Within r2SCAN+rVV10, LiSrBS3 (Pnma, #62) is found to have a volume per atom of 19.9 Å³ per atom. Experiment gives it a volume of 20.16 Å³/atom (diffraction).

LiTl3Mo2O8 (P63mc) was studied in HSE06 hybrid DFT, where its volume per atom equals 18.3 Å³ per atom. Measurements on LiTl3Mo2O8 (P63mc) find a volume of 17.64 Å³/atom (298 K, diffraction).

Within rev-vdW-DF2, Bi3Te4 (R-3m) is found to have a volume per atom of 34.5 Å³ per atom.

Within r2SCAN+rVV10, Li3Cu2Zn4 (P-3m1) is found to have a volume per atom of 12.8 Å³ per atom.